[mBEEF] YScO4 (Cm): volume = 11.9 Å³ per atom
[DFT-HSE06] Zn₂Hg₂MgS₅ (Imm2): calculated band gap = 1.70 eV
[rVV10] Al₂Ca₂S₂Se₃ (P3̄m1): lowest optical phonon at the zone centre (negative if imaginary) = 39.32 cm⁻¹
[optB88-vdW] CdAlIr₄Sr₄Si₂ (I4mm) (remark: doubtful: it includes the strain energy of another functional's geometry): formation energy = -0.59 eV per atom
[HSEsol] MnFr₂I₂Cl₄ (I4/mmm), -0.5% (001) biaxial strain: largest spin moment on one atom = 3.662 μB, energy relative to the unstrained cell = -37.37 meV/atom, mean in-plane stress, positive in tension = -0.194 GPa
[DFT-HSE06] Zn₂LaSrSb₂ (P3̄m1) (remark: doubtful: it includes the strain energy of another functional's geometry): formation energy = -0.78 eV per atom
[DFT-r2SCAN] post-perovskite MgGeO₃ (Cmcm), +1.5% [010] uniaxial strain (remark: without LO-TO splitting): highest zone-center phonon = 753 cm⁻¹; vs measured: unstrained MgGeO3 (R-3): highest zone-centre phonon 722 cm⁻¹ (powder, Raman and infrared spectroscopy)
[DFT-HSE06] IrLa₆O₁₂ (R3̄) (remark: doubtful: it includes the strain energy of another functional's geometry): formation energy = -2.96 eV per atom